First-principles data

ZnSiP2 in Pna21, +0.75% uniaxial strain along [100] by LDA → theoretical smallest direct gap 1.484 eV [expt.: unstrained ZnSiP2 (I-42d): smallest direct gap = 2.96 eV (300 K, electroreflectance)]
ceria (CeO<sub>2</sub>) by rVV10+U → theoretical smallest direct gap 2.359 eV [expt.: smallest direct gap = 3.27 eV (cubic fluorite, powder, UV-vis absorption)]